DFT-PBE run on Co10NiCu intermetallic [P3m1, trigonal], biaxial ε∥ = -1.6%, (0001) plane finished: lattice constant a = 2.462 angstrom, cell parameter along the c axis = 24.65 angstrom, density ρ = 9.135 g/cm3, average nearest-neighbor distance = 2.456 angstrom, distance from nickel to the closest atom in its first coordination shell = 2.462 angstrom, d_max from Ni to its first coordination shell = 2.507 angstrom
DFT-PBEsol run on zinc hafnium tin oxide (Zn2HfSnO6) [P21/c, monoclinic] finished: lattice constant a = 5.306 angstrom, b = 5.353 angstrom, cell parameter along the c axis = 9.434 angstrom, density ρ = 7.834 g/cm3, average nearest-neighbor distance = 2.020 angstrom, conventional-cell β = 124.0 °
DFT-PBEsol run on Ga2AlP3 [Cmc21], Cmc21 order with 44% unlike pairs finished: lattice constant a = 3.843 angstrom, b = 19.95 angstrom, cell parameter along the c axis = 6.326 angstrom, density ρ = 3.552 g/cm3, average nearest-neighbor distance = 2.354 angstrom
DFT-PBEsol run on BInN4Sc2 [Cm, monoclinic], biaxial ε∥ = +1.5%, (010) plane finished: lattice constant a = 11.57 angstrom, b = 3.376 angstrom, cell parameter along the c axis = 5.823 angstrom, density ρ = 4.512 g/cm3, average nearest-neighbor distance = 1.836 angstrom, distance from scandium to the closest atom in its first coordination shell = 2.016 angstrom
DFT-PBEsol run on molybdenum vanadium sulfide (MoVS4), 2D sheet finished: lattice constant a = 3.137 angstrom, b = 5.445 angstrom, average nearest-neighbor distance = 2.344 angstrom, thickness between the outermost atoms = 3.055 angstrom
DFT-PBE run on cobalt nickel germanide (CoNiGe2) [Pmn21, orthorhombic], biaxial ε∥ = -2%, (001) plane finished: lattice constant a = 3.338 angstrom, b = 5.211 angstrom, cell parameter along the c axis = 6.090 angstrom, density ρ = 8.242 g/cm3, average nearest-neighbor distance = 2.334 angstrom, distance from nickel to the closest atom in its first coordination shell = 2.321 angstrom
PBE+D3(BJ) run on PbSi4C7 [P-6], +1.5% uniaxial strain along [1-100] finished: lattice constant a = 5.397 angstrom, cell parameter along the c axis = 6.532 angstrom, density ρ = 4.109 g/cm3, average nearest-neighbor distance = 1.704 angstrom, distance from carbon to the closest atom in its first coordination shell = 1.439 angstrom, d_max from C to its first coordination shell = 1.811 angstrom
DFT-PBE run on molybdenum palladium silicide (MoPd3Si4) [Pm, monoclinic], 8 GPa finished: lattice constant a = 5.687 angstrom, b = 3.100 angstrom, cell parameter along the c axis = 6.475 angstrom, density ρ = 7.673 g/cm3, average nearest-neighbor distance = 2.462 angstrom, mean Mo-site bond distance (CN = 6) = 2.484 angstrom
DFT-PBE run on Pt3NiAl2 intermetallic [Pmma, orthorhombic] finished: lattice constant a = 16.40 angstrom, b = 3.815 angstrom, cell parameter along the c axis = 5.446 angstrom
DFT-PBE run on PbSn intermetallic [R-3m, rhombohedral] finished: lattice constant a = 3.473 angstrom, cell parameter along the c axis = 17.29 angstrom, density ρ = 8.986 g/cm3, average nearest-neighbor distance = 3.473 angstrom, distance from tin to the closest atom in its first coordination shell = 3.473 angstrom, d_max from Sn to its first coordination shell = 3.511 angstrom
DFT-PBEsol run on Sb4N3F3 [C2/m], at 3 GPa finished: lattice constant a = 12.19 angstrom, b = 3.498 angstrom, cell parameter along the c axis = 9.282 angstrom, density ρ = 6.699 g/cm3, average nearest-neighbor distance = 2.176 angstrom, distance from nitrogen to the closest atom in its first coordination shell = 2.086 angstrom
PBE+D3(BJ) run on elemental phosphorus (P) [Cmce, orthorhombic], 1 GPa finished: lattice constant a = 3.336 angstrom, b = 10.07 angstrom, cell parameter along the c axis = 4.049 angstrom, density ρ = 3.024 g/cm3, average nearest-neighbor distance = 2.232 angstrom, distance from phosphorus to the closest atom in its first coordination shell = 2.232 angstrom; vs experimental value: P (A17, Cmce) at ambient pressure: density 2.69 g/cm³ (293 K); P (orthorhombic black phosphorus, Cmce): a = 3.313, b = 4.374, c = 10.47 Å (on the paper's own axes)
DFT-r2SCAN run on PtCu intermetallic [P3m1, trigonal], biaxial ε∥ = +0.75%, (0001) plane finished: lattice constant a = 2.726 angstrom, cell parameter along the c axis = 12.83 angstrom, density ρ = 15.59 g/cm3, average nearest-neighbor distance = 2.585 angstrom, distance from platinum to the closest atom in its first coordination shell = 2.625 angstrom, d_max from Pt to its first coordination shell = 2.895 angstrom; vs experimental value: unstrained PtCu (hongshiite, R-3m): density 15.75 g/cm³
DFT-PBEsol run on tin lead germanide (SnPbGe2) [P-4m2, tetragonal], biaxial ε∥ = -0.5%, (110) plane finished: lattice constant a = 4.389 angstrom, cell parameter along the c axis = 6.179 angstrom, density ρ = 6.573 g/cm3, average nearest-neighbor distance = 2.671 angstrom, distance from lead to the closest atom in its first coordination shell = 2.710 angstrom, d_max from Pb to its first coordination shell = 2.710 angstrom
DFT-PBE run on bismuth oxyselenide (Bi2O2Se) [I4/mmm, tetragonal], +0.75% uniaxial deformation along [001] finished: lattice constant a = 3.919 angstrom, cell parameter along the c axis = 12.48 angstrom, density ρ = 9.160 g/cm3, average nearest-neighbor distance = 2.539 angstrom, distance from bismuth to the closest atom in its first coordination shell = 2.342 angstrom, d_max from Bi to its first coordination shell = 2.342 angstrom; vs experimental value: unstrained Bi2O2Se (tetragonal layered, I4/mmm): a = 3.88, c = 12.16 Å
rev-vdW-DF2 run on SiCN2H5BrCl2 [Pmm2], at 0.5 GPa finished: lattice constant a = 5.418 angstrom, b = 5.705 angstrom, cell parameter along the c axis = 5.673 angstrom, density ρ = 2.121 g/cm3, average nearest-neighbor distance = 1.506 angstrom, distance from carbon to the closest atom in its first coordination shell = 1.091 angstrom
DFT-PBEsol run on beta-MnO2 [P42/mnm], +2.25% uniaxial strain along [110] finished: lattice constant a = 4.428 angstrom, cell parameter along the c axis = 2.810 angstrom, density ρ = 5.241 g/cm3, average nearest-neighbor distance = 1.869 angstrom, distance from oxygen to the closest atom in its first coordination shell = 1.861 angstrom, d_max from O to its first coordination shell = 1.920 angstrom; vs experimental value: unstrained MnO2 (pyrolusite (β, rutile type), P42/mnm): a = 4.39, c = 2.87 Å; unstrained MnO2 (pyrolusite, P42/mnm): density 5 g/cm³
DFT-PBEsol run on Al2Cu intermetallic [P-3m1, trigonal], +0.5% uniaxial deformation along [1-100] finished: lattice constant a = 2.858 angstrom, cell parameter along the c axis = 6.158 angstrom, density ρ = 4.495 g/cm3, average nearest-neighbor distance = 2.547 angstrom, distance from copper to the closest atom in its first coordination shell = 2.547 angstrom, d_max from Cu to its first coordination shell = 2.858 angstrom; vs experimental value: unstrained Al2Cu (θ, I4/mcm): density 4.36 g/cm³
DFT-PBEsol run on zirconium niobium ruthenium silicide (Zr2NbRu3Si3) [Amm2, orthorhombic], -1% uniaxial deformation along [010] finished: lattice constant a = 3.697 angstrom, b = 11.11 angstrom, cell parameter along the c axis = 6.634 angstrom, density ρ = 8.079 g/cm3, average nearest-neighbor distance = 2.536 angstrom, distance from zirconium to the closest atom in its first coordination shell = 2.722 angstrom
DFT-r2SCAN run on potassium tetrafluoroargentate(II) (K2AgF4) [I4/mmm, tetragonal], biaxial ε∥ = +1.5%, (110) plane finished: lattice constant a = 4.248 angstrom, cell parameter along the c axis = 13.65 angstrom, density ρ = 3.534 g/cm3, average nearest-neighbor distance = 2.292 angstrom, distance from fluorine to the closest atom in its first coordination shell = 2.124 angstrom, d_max from F to its first coordination shell = 2.261 angstrom
DFT-PBE run on cubic barium zirconium oxide finished: lattice constant a = 4.228 angstrom, density ρ = 6.075 g/cm3, average nearest-neighbor distance = 2.289 angstrom, distance from barium to the closest atom in its first coordination shell = 2.990 angstrom, d_max from Ba to its first coordination shell = 2.990 angstrom; vs experimental value: a = 4.182 Å (cubic perovskite), density 6.26 g/cm³ (cubic, theoretical density)
DFT-PBEsol run on zinc-blende cadmium(II) telluride [F-43m, cubic], 2 GPa finished: lattice constant a = 6.400 angstrom, density ρ = 6.082 g/cm3, average nearest-neighbor distance = 2.771 angstrom, distance from tellurium to the closest atom in its first coordination shell = 2.771 angstrom, d_max from Te to its first coordination shell = 2.771 angstrom, volume change = -4.246 %; vs experimental value: CdTe (F-43m) at ambient pressure: a = 6.482 Å, density 5.86 g/cm³ (300 K)
DFT-PBEsol run on rock-salt niobium(III) nitride, 4.5 GPa finished: lattice constant a = 4.352 angstrom, density ρ = 8.613 g/cm3, average nearest-neighbor distance = 2.176 angstrom, distance from nitrogen to the closest atom in its first coordination shell = 2.176 angstrom, d_max from N to its first coordination shell = 2.176 angstrom, volume change = -1.295 %; vs experimental value: NbN (NaCl type (B1), Fm-3m) at ambient pressure: a = 4.41 Å; NbN (NaCl type, Fm-3m) at ambient pressure: density 8.4 g/cm³
DFT-PBE run on SrMg [Pm-3m], at 1 GPa finished: lattice constant a = 4.120 angstrom, density ρ = 2.657 g/cm3, average nearest-neighbor distance = 3.568 angstrom, distance from strontium to the closest atom in its first coordination shell = 3.568 angstrom, d_max from Sr to its first coordination shell = 3.568 angstrom, volume change = -4.511 %
DFT-PBEsol run on SiO2 [Pna21] finished: lattice constant a = 5.092 angstrom, b = 7.042 angstrom, cell parameter along the c axis = 5.039 angstrom, density ρ = 2.208 g/cm3, average nearest-neighbor distance = 1.619 angstrom, distance from oxygen to the closest atom in its first coordination shell = 1.618 angstrom; vs experimental value: SiO2 (amorphous, fused quartz glass): density 2.2 g/cm³ (293 K)
DFT-r2SCAN run on ordered Sn0.125Si0.875 [P3m1, trigonal] finished: lattice constant a = 3.923 angstrom, cell parameter along the c axis = 13.04 angstrom, density ρ = 3.014 g/cm3, average nearest-neighbor distance = 2.386 angstrom, distance from silicon to the closest atom in its first coordination shell = 2.350 angstrom, d_max from Si to its first coordination shell = 2.596 angstrom
DFT-PBEsol run on PtCdGa4Bi4 intermetallic [C222, orthorhombic], 4.5 GPa finished: lattice constant a = 6.442 angstrom, b = 11.55 angstrom, cell parameter along the c axis = 6.202 angstrom, density ρ = 10.24 g/cm3, average nearest-neighbor distance = 2.756 angstrom, mean Pt-site bond distance (CN = 8) = 2.754 angstrom
DFT-r2SCAN run on ordered Ga0.5Al0.5 [C2/m, monoclinic] finished: lattice constant a = 9.624 angstrom, b = 2.923 angstrom, cell parameter along the c axis = 4.795 angstrom, density ρ = 4.859 g/cm3, average nearest-neighbor distance = 2.799 angstrom, conventional-cell β = 101.5 °
DFT-PBEsol run on Rb3Ge3Br2ClI6 [Cm], +0.75% biaxial strain in the (001) plane finished: lattice constant a = 13.55 angstrom, b = 8.316 angstrom, cell parameter along the c axis = 9.881 angstrom, density ρ = 4.276 g/cm3, average nearest-neighbor distance = 2.884 angstrom, distance from bromine to the closest atom in its first coordination shell = 2.520 angstrom
DFT-PBEsol run on cubic perovskite lead metastannate, 4 GPa finished: lattice constant a = 4.035 angstrom, density ρ = 9.448 g/cm3, average nearest-neighbor distance = 2.185 angstrom, distance from tin to the closest atom in its first coordination shell = 2.018 angstrom, d_max from Sn to its first coordination shell = 2.018 angstrom, volume change = -2.264 %; vs experimental value: PbSnO3 (phase not stated) at ambient pressure: density 8.1 g/cm³
PBE+D3(BJ) run on tantalum tungsten sulfide (TaWS4) [P-3m1, trigonal], biaxial ε∥ = +2.4%, (0001) plane finished: lattice constant a = 3.305 angstrom, cell parameter along the c axis = 23.94 angstrom, density ρ = 7.231 g/cm3, average nearest-neighbor distance = 2.454 angstrom, distance from sulfur to the closest atom in its first coordination shell = 2.440 angstrom, d_max from S to its first coordination shell = 2.470 angstrom
DFT-PBEsol run on L10 NiFe [P4/mmm], +1.6% uniaxial strain along [001] finished: lattice constant a = 2.453 angstrom, cell parameter along the c axis = 3.590 angstrom, density ρ = 8.803 g/cm3, average nearest-neighbor distance = 2.453 angstrom, distance from iron to the closest atom in its first coordination shell = 2.453 angstrom, d_max from Fe to its first coordination shell = 2.496 angstrom; vs experimental value: unstrained NiFe (tetrataenite, P4/mmm): density 8.275 g/cm³ (calculated from cell); unstrained NiFe (tetrataenite, tetraauricupride type, P4/mmm): a = 2.533, c = 3.582 Å (primitive tetragonal cell, Z=1)